DFT results

Calculations on ZnMgO2 in P3m1 ((0001) biaxial strain, ε∥ = +2.4%, ε⊥ = 0) with RPBE yield a calculated energy band gap of 1.79 eV. Experiment gives ZnMgO2 (alloy, P63mc) a band gap of 4.5 eV (film).